Crystal	Symmetry	Case	Method	Average volume per atom [Å³ per atom]	measured
LiNbO3-type ZnGeO3	R3c	-	rigid-ion Morse (force field)	9.4	-
MnP-type nickel germanide	-	uniaxial [001] strain of +1%	r2SCAN+rVV10	13.2	unstrained NiGe (Pnma): volume 13.40 Å³/atom (diffraction)